DFT results

Formula & Symmetry & System & Functional & Volume per atom [Å³ per atom] & experiment \\
\hline
trigonal WSe$_2$ & P$\bar{3}$m1 & under 8 GPa & GFN1-xTB (tight binding) & 16.6 & WSe2 (P63/mmc) at ambient pressure: volume 20.26 Å³/atom (diffraction) \\